Calculated properties

B$_8$Fe$_4$Ni$_3$Pd in Cm by MACE-MPA-0 (machine-learned potential) => volume 8.2 Å³/atom
wurtzite AlN in P63mc, (10-10) surface, 10.8 Å film by PET-OMAD-S (machine-learned potential) => surface energy 2.25 J/m2
GeMgO$_6$SiZn in R3 by PBEsol+D3(BJ) => calculated band gap 3.40 eV
K4Na4SiGe3As8 in C2 by LDA (remark: doubtful: it includes the strain energy of another functional's geometry) => energy of formation -0.32 eV/atom
CoSi$_2$VZr in I-4m2, silicon-site germanium, with 10% germanium by LDA => density of states within about 0.4 eV of the Fermi level 0.977 states/eV per atom, spin polarisation near the Fermi level 11.11 %, net spin moment of the cell 7.582 μB, largest spin moment on one atom 0.788 μB
Ba$_2$NPPd$_4$Sb$_2$ in P4mm by PBE => calculated band gap 0.00 eV
(110) chalcopyrite CuGaSe$_2$ surface in I-42d, t$_{film}$ = 4.0 Å by RPBE => electron affinity 3.46 eV; vs expt.: CuGaSe2 (I-42d): electron affinity 4 eV
(110) LaOS surface in Cmce, t$_{film}$ = 5.4 Å by PBEsol => calculated band gap 2.08 eV; vs expt.: bulk LaOS (Cmce): band gap 2.56 eV (powder, diffuse reflectance)